DFT results

Task: estimate the MGGAC result for bismuth niobate [Cmc21, No. 36] (remark: doubtful).
Answer: effective mass of electrons 0.96 m_e

Q: What does HSE06 give for Mg3HgZn4Te8 [P3m1]?
A: The calculated energy gap is 1.46 eV.

Task: estimate the SevenNet-l3i5 (machine-learned potential) result for Mg1 Pd1 Sr1 [P-6m2, No. 187].
Answer: lowest q = 0 optical phonon frequency ν_opt (minus sign if imaginary) 56.55 1/cm

Q: What does HSE03 give for Pb3 Se2 Te2 Zn1 [R-3m, No. 166]?
A: The calculated energy gap is 0.34 eV.

Task: estimate the r2SCAN result for Bi1 Nb1 Ti2 [P4/mmm, No. 123].
Answer: lowest q = 0 optical phonon frequency ν_opt (minus sign if imaginary) 117.4 1/cm

Task: estimate the PBEsol result for Ag1 In1 Mg2 S4 [I-42m, No. 121].
Answer: C13 52.97 GPa, C33 68.93 GPa, C44 24.39 GPa, isotropic Poisson ratio (VRH) 0.372, isotropic aggregate VP 4.787 km/s and polycrystalline shear wave velocity 2.160 km/s

Q: What does SG4 give for BaAs [C2/m]?
A: The ΔHf is -1.01 eV atom⁻¹.

Q: What does PET-OMat-S (machine-learned potential) give for In3 N6 Sc2 Y1 [P-3m1, No. 164]?
A: The incompressibility is 165 GPa.

Task: estimate the SOGGA11 result for TaAg2Ga3 [P4mm] (remark: doubtful).
Answer: DOS near EF (about ±0.2 eV) 0.454 states/eV per atom

Q: What does PBEsol+SOC give for Au1 Ni4 [C2/m, No. 12]?
A: The net magnetization is 0.48 μ_B/atom.

Q: What does r2SCAN give for Br1 Cl5 Cs2 Zr1 [Cm, No. 8]?
A: The ΔHf is -2.27 eV atom⁻¹.

Q: What does r2SCAN give for ordered Ba0.5Sr0.25Ca0.25O [P2/m, No. 10]?
A: The cell parameter a is 6.422 angstrom, the lattice parameter b is 3.711 angstrom, the c-axis lattice parameter is 6.491 angstrom, the mass density is 5.301 g/cm³, the average nearest-neighbour interatomic distance is 2.579 angstrom and the angle β between the conventional lattice vectors a and c is 109.2 deg.

Task: estimate the PET-OMat-S (machine-learned potential) result for Bi1 Li1 Sr1 [P4/nmm, No. 129].
Answer: GH 20.81 GPa, polycrystalline Young's modulus (Hill) 50.31 GPa, C11 62.62 GPa, C12 12.43 GPa, C13 18.49 GPa and C33 38.92 GPa

Q: What does HSE06 give for YbLu3Co8 [P-4m2]?
A: The calculated energy gap is 0.00 eV.

Q: What does r2SCAN give for Hg2SnSiAs4 [I-4] (+2% biaxial strain in the (001) plane, other dimensions held)?
A: The lowest q = 0 optical phonon frequency ν_opt (minus sign if imaginary) is 25.74 1/cm.

Q: What does r2SCAN give for Ir2 Rh1 V1 [P4/mmm, No. 123] (ε_biax = +2% in the (110) plane) (remark: doubtful)?
A: The lowest q = 0 optical phonon frequency ν_opt (minus sign if imaginary) is 70.62 1/cm.

Q: What does PET-OMAD-S (machine-learned potential) give for C7 Ge1 Si6 [R3m, No. 160]?
A: The incompressibility is 208 GPa.

Q: What does HSE06 give for V3Ta2TiC6 [P4mm]?
A: The V/N is 9.8 A^3/atom.

Q: What does PET-OMat-S+D3(BJ) (machine-learned potential) give for wurtzite gallium nitride [P63mc, No. 186]?
A: The V/N is 11.5 A^3/atom.
Experimentally, it has a volume of 11.52 Å³/atom (diffraction).

Q: What does evGW0@r²SCAN give for cesium lead bromide [R-3c, No. 167] (+3% (0001) biaxial strain, out-of-plane dimension fixed)?
A: The calculated Eg^dir is 3.458 eV.

Task: estimate the SevenNet-l3i5 (machine-learned potential) result for Ag2 Au1 Mg3 Pd6 [C2/m, No. 12] (ε_biax = +1.6% in the (001) plane).
Answer: strain energy Es 5.253 meV/atom and avg. in-plane stress (+ = tension) 3.102 GPa

Task: estimate the rev-vdW-DF2 result for silicon phosphide [P-3m1, No. 164].
Answer: V/N 20.5 A^3/atom
Measurements on SiP (Cmc21) find a volume of 20.64 Å³/atom (293 K, diffraction).

Q: What does r²SCAN+D3(BJ) give for As1 Br1 Cl2 [P1, No. 1] (at p = 2 GPa) (remark: without LO-TO splitting)?
A: The highest optical phonon frequency at Γ is 349 1/cm.

Q: What does r2SCAN give for Ag1 Nb8 [I4/mmm, No. 139] (ε_biax = +1% in the (001) plane)?
A: The V/N is 18.2 A^3/atom.

Q: What does PET-OMAD-S (machine-learned potential) give for Nb4 Ti1 [R-3m, No. 166]?
A: The V/N is 17.3 A^3/atom.

Task: estimate the PBEsol+DMFT result for Co1 Ga2 Se4 [I-42m, No. 121].
Answer: largest long-lived d-shell local moment in the paramagnetic state 2.752 μ_B and largest instantaneous d-shell moment m_inst 2.811 μ_B

Task: estimate the PBEsol result for α-Si3N4 [P31c] (+2.25% shear strain between [0001] and [11-20]).
Answer: lowest q = 0 optical phonon frequency ν_opt (minus sign if imaginary) 190.3 1/cm, average high-frequency dielectric constant 4.332 and isotropically averaged refractive index n(λ → ∞) 2.081
When unstrained Si3N4 (amorphous) is measured, the electronic permittivity is 4.2. When unstrained Si3N4 (α, P31c) is measured, the refractive index is 2.1 (single crystal).

Task: estimate the HSE06 result for B2 Co2 Lu1 [Fddd, No. 70] (remark: doubtful: it includes the strain energy of another functional's geometry).
Answer: ΔHf -0.30 eV atom⁻¹

Q: What does r²SCAN+D3(BJ) give for Cu3 Pt2 Rh1 [P4/mmm, No. 123]?
A: The net magnetization is 0.23 μ_B/atom.

Task: estimate the PET-OMat-S (machine-learned potential) result for Ba1 Cu1 Ir2 [R3m, No. 160] (-3.6% (0001) biaxial strain, out-of-plane dimension fixed).
Answer: lowest q = 0 optical phonon frequency ν_opt (minus sign if imaginary) 63.62 1/cm

Task: estimate the PBEsol result for Al1 O6 Sr2 Zr1 [Fm-3m, No. 225].
Answer: room-temperature resistivity 34.4 uOhm cm

Task: estimate the HSE06 result for Pb6 S2 Se1 Te3 [Amm2, No. 38].
Answer: V/N 31.5 A^3/atom